* oxygen (C2/c): rVV10 (remark: doubtful: the gap is so narrow that the bands may be crossed or inverted) calculated minimum direct band gap 0.264 eV
* V2CrRh5 (Cm): OFR2 (remark: doubtful) net magnetic moment μ 0.14 Bohr magnetons per atom
* Al₃CuLiNiY₃ (P6̄2c), (0001) in-plane biaxial strain of +0.8%: AM05 density of states within about 0.4 eV of the Fermi energy 0.801 states/eV per atom
* aluminum tetraoxycarbide (Cmc2₁), sheared by +6.75% between the [010] and [100] axes: evGW0@r2SCAN calculated energy band gap 6.23 eV
* Sn₂PdBa (C2/c): AM05 (remark: doubtful: it includes the strain energy of another functional's geometry) heat of formation -0.66 eV atom⁻¹
* Ge₂Si₅C (P3m1), at p = 3 GPa: DFT (r2SCAN) density of states within about 0.2 eV of the Fermi energy 0.095 states/eV per atom
* Sb₄SSeTe₄, 2D sheet, +2% uniaxial strain along the shortest lattice vector: HSE06@PBE (remark: doubtful) EA 4.05 eV
* TlPbI2Br (Pmmm), at 1 GPa: DFT-PBEsol (remark: doubtful) conduction-band effective mass 0.51 m_e
* fcc elemental silver, (111) in-plane biaxial strain of -0.75%: SCC-DFTB (tight binding) volume 19.1 Å3/atom [measured: unstrained Ag (Fm-3m): volume 16.87 Å³/atom (diffraction)]
* SnAg₂BaSSe₃ (Cm): DFT (r2SCAN) calculated minimum direct band gap 1.136 eV
* IrBa₂N₆ (Fm3̄m): MS-PBEl calculated energy band gap 0.00 eV
* Pd₆SiC₂ (P6̄), fixed Ti₆SiC₂ cell: MS-B86bl density of states within about 0.2 eV of the Fermi energy 0.264 states/eV per atom
* RhRb₅TeO₂ (P4/mmm): DFT-PBEsol net magnetic moment μ 0.22 Bohr magnetons per atom
* Cu₄MgCaO₆ (Pmm2): DFT-PBEsol density of states within about 0.4 eV of the Fermi energy 0.329 states/eV per atom
* CaBaP (P4/nmm): hybrid DFT (HSE06) volume 30.3 Å3/atom
* Tl₄Ga₃InSe₈ (P3m1): r2SCAN+D3(BJ) unit-cell edge length a 3.957 Å, lattice constant c 33.19 Å, density 6.544 g/cm³, average nearest-neighbor distance ⟨d_NN⟩ 2.603 Å, shortest In–neighbor distance in the first coordination shell 2.624 Å, longest In–X distance (X = first-shell neighbor) 2.786 Å
* Pd₈WNb (P4/m): TM volume 14.9 Å3/atom
* Cu₉Ca₂Sr (R3̄m), -3% (0001) biaxial strain, out-of-plane dimension fixed: PET-OMat-S (machine-learned potential) strain energy 15.01 meV atom⁻¹, average in-plane stress (tensile positive) -5.199 GPa
* MnCoGe (P-62m): DFT-PBEsol single-crystal elastic constant C13 158.6 GPa, single-crystal elastic constant C33 224.2 GPa, single-crystal elastic constant C44 93.00 GPa, maximum local spin moment 3.118 μ_B, polycrystalline Poisson's ratio ν (Hill average) 0.337, isotropic aggregate V_P 5.558 km s⁻¹ [measured: MnCoGe (hexagonal Ni2In-type, P63/mmc): ordered moment 2.4 μB (for Mn, NMR)]
* Sn3Si3C4Ge2 (Cm), -1.6% biaxial strain in the (001) plane: MACE-MPA-0 (machine-learned potential) volume 16.5 Å3/atom
* TiAg₂K₂Se₄ (C222): TASK energy at which optical absorption first reaches 10 per micrometre 2.715 eV, R(589 nm) 18.09 %, index of refraction at 589 nm 2.480, k (589 nm) 0.009, index of refraction at 193 nm 2.025, k (193 nm) 0.696
* Sc₂SbTe (Pmmn): DFT (r2SCAN) bulk modulus K 68 GPa
* AlAu₂Cu₅ (I4/mmm), fixed Cu₅Zn₂Al cell: DFT-PBEsol single-crystal elastic constant C33 249.9 GPa, single-crystal elastic constant C44 109.9 GPa, polycrystalline Poisson's ratio ν (Hill average) 0.371, isotropic aggregate V_P 5.122 km s⁻¹, speed of sound (shear waves, polycrystal) 2.321 km s⁻¹, Debye temperature from elastic wave velocities 339.0 K
* Sn₃Ge₃Pb₂ (R3m): BEEF-vdW (remark: doubtful: it includes the strain energy of another functional's geometry) heat of formation 0.16 eV atom⁻¹
* IrMgKCl₆ (P312): DFT (r2SCAN) heat of formation -1.53 eV atom⁻¹
* ZrHfSi₂C₄ (P3m1): HLE17 energy at which optical absorption first reaches 10 per micrometre 1.355 eV, R(589 nm) 28.70 %, index of refraction at 589 nm 2.919, k (589 nm) 1.008, index of refraction at 193 nm 2.581, k (193 nm) 2.115
* Fe2TlTe3 (Cmcm), spins parallel: hybrid DFT (HSE06) calculated energy band gap 0.00 eV
* Nb8Co2PdSb4 (I-42m): DFT-PBE unit-cell edge length a 10.56 Å, lattice constant c 4.945 Å
* Rh₂MgCa₂ (Immm): BEEF-vdW volume 22.2 Å3/atom
* In₈Cu₂AuPd (I4/mmm): DFT (r2SCAN) density 8.589 g/cm³, average nearest-neighbor distance ⟨d_NN⟩ 2.745 Å, average nearest-neighbor distance at the 8-coordinate Pd site 2.769 Å
* C8H8O2Te2 (P-1): DFT (LDA) (remark: doubtful: it includes the strain energy of another functional's geometry) heat of formation -0.10 eV atom⁻¹
* Cd₂SeTe (P3m1): HISS calculated minimum direct band gap 1.406 eV, G_VRH 16.34 GPa, Young's modulus (Voigt–Reuss–Hill average) 43.99 GPa, single-crystal elastic constant C11 70.32 GPa, single-crystal elastic constant C12 38.49 GPa, single-crystal elastic constant C13 32.30 GPa